{"formula": "trisilicon tetranitride (Si3N4)", "sg": "P63/m", "case": "at 20 GPa, initial structure P63", "xc": "HSE06", "calculated band gap [eV]": 5.97, "experiment": "Si3N4 (amorphous) at ambient pressure: band gap = 5.0 eV (stoichiometric)"}
{"formula": "TaVNb2O10", "sg": "P1", "case": "(010) in-plane biaxial strain of -3%", "xc": "r²SCAN", "calculated band gap [eV]": 1.84}
{"formula": "germanium(IV) oxide (GeO2)", "sg": "C2221", "case": "(001) in-plane biaxial strain of -1%", "xc": "HSE06@PBE", "calculated band gap [eV]": 5.38, "experiment": "unstrained GeO2 (rutile, P42/mnm): band gap = 4.68 eV (10 K, optical absorption)"}
{"formula": "Cd2ZnSeTe2", "sg": "P3m1", "xc": "HSE06", "calculated band gap [eV]": 1.25}
{"formula": "K2HgTiTe4", "sg": "I-42m", "case": "(001) in-plane biaxial strain of -3%", "xc": "GGA-PBE", "calculated band gap [eV]": 0.95}
{"formula": "MoSeTe", "sg": "P-3m1", "xc": "PBE0@PBE", "calculated band gap [eV]": 1.53}
{"formula": "Pb2GaNbO6", "sg": "P4/mmm", "case": "(100) in-plane biaxial strain of +1%", "xc": "HSE06@PBE", "calculated band gap [eV]": 2.81}
{"formula": "CsRbPdHgI6", "sg": "P4/nmm", "xc": "HSE06", "calculated band gap [eV]": 1.90}
{"formula": "ScGaAs2", "sg": "P3m1", "xc": "HSE06", "calculated band gap [eV]": 1.39}
{"formula": "Ca2AuScO4", "sg": "P4/mmm", "xc": "RPBE", "calculated band gap [eV]": 0.00}
{"formula": "ordered Ge0.5Si0.5O2", "sg": "P321", "case": "pressurized to 3 GPa", "xc": "r²SCAN", "calculated band gap [eV]": 4.73}
{"formula": "Ga2AlAs3", "sg": "Imm2", "case": "(001) in-plane biaxial strain of +2%", "xc": "GW (G0W0@PBE)", "calculated band gap [eV]": 1.47}
{"formula": "CrPd3Co2O6", "sg": "C2/m", "case": "(001) in-plane biaxial strain of -0.75%", "xc": "GGA-PBEsol", "calculated band gap [eV]": 0.00}
{"formula": "hafnium(IV) oxide (HfO2)", "sg": "P-3m1", "xc": "HSE06", "calculated band gap [eV]": 6.16, "experiment": "HfO2 (phase not stated): band gap = 5.78 eV"}
{"formula": "rhombohedral bismuth iron oxide", "case": "pressurized to 5 GPa", "xc": "r²SCAN", "calculated band gap [eV]": 1.78}
{"formula": "Ta2Ru3Ni3", "sg": "Pmmm", "xc": "LAK", "calculated band gap [eV]": 0.00}